When SrGa2HfO6 (space group R32) is calculated with HSE06@PBE, the calculated lowest direct band-gap energy E_dir is 5.046 eV. We ran GW (G₀W₀@PBE) on PbFCl-type BiOBr and found that its calculated lowest direct band-gap energy E_dir is 3.531 eV. In experiments on it, the smallest direct gap is 3.0 eV (293 K, optical absorption). When MgSn5O6 (space group Cm) (+2.4% [010] uniaxial strain, lateral dimensions fixed) is calculated with r2SCAN, the calculated lowest direct band-gap energy E_dir is 1.797 eV. When WMo3S8 (space group Cm) (+1% uniaxial deformation along [010]) is calculated with PBE+D3(BJ), the calculated lowest direct band-gap energy E_dir is 1.338 eV. We ran mBJ on β-SnSe (space group Cmcm) (+2% biaxial strain in the (010) plane) and found that its calculated lowest direct band-gap energy E_dir is 0.782 eV. As measured, unstrained SnSe (orthorhombic, Pnma) has a smallest direct gap of 1.2 eV (300 K). When Ga2Al2Sb3P (space group P3m1) (-1.5% biaxial strain in the (0001) plane) is calculated with TPSS, the calculated lowest direct band-gap energy E_dir is 0.266 eV. We ran PBE on Al3InN4 (space group P-43m) (under 4.5 GPa pressure) and found that its calculated lowest direct band-gap energy E_dir is 2.565 eV. When ZrGeTe4 (space group Cmc21) is calculated with HSE06@PBE, the calculated lowest direct band-gap energy E_dir is 0.683 eV. When HfZrSnS6 (space group P3m1) is calculated with LDA, the calculated lowest direct band-gap energy E_dir is 1.400 eV. When MgZnCl4 (space group P2/m) (with the lattice vectors of MgCdCl4) is calculated with LDA (VWN), the calculated lowest direct band-gap energy E_dir is 3.596 eV. When Si2N2O (space group Cmc21) (biaxial ε_∥ = -3.6%, (010) plane) is calculated with HSE06@PBE, the calculated lowest direct band-gap energy E_dir is 7.135 eV. When HfWO5 (space group Pm) is calculated with PBEsol, the calculated lowest direct band-gap energy E_dir is 0.574 eV. We ran TASK on Ga4P3Sb (space group Amm2) and found that its calculated lowest direct band-gap energy E_dir is 1.015 eV. We ran r2SCAN+rVV10 on WMoTe4 (space group P-6m2) and found that its calculated lowest direct band-gap energy E_dir is 1.007 eV. We ran LDA on LaNbO4 (space group P-4m2) (with the lattice vectors of YNbO4) and found that its calculated lowest direct band-gap energy E_dir is 1.313 eV. When LaNbO4 (C2/c) is measured, the optical gap is 4.35 eV (from a fit that allows for excitons, at an unstated temperature, by diffuse reflectance, on a powder). We ran HSE06@PBE on Ruddlesden-Popper Sr2SnO4 (space group I4/mmm) ((001) plane strained biaxially by +2%, remaining dimensions unchanged) and found that its calculated lowest direct band-gap energy E_dir is 4.521 eV. Experiment gives unstrained Sr2SnO4 (Cmce) an optical gap of 4.6 eV (roughly, at an unstated temperature, by optical absorption).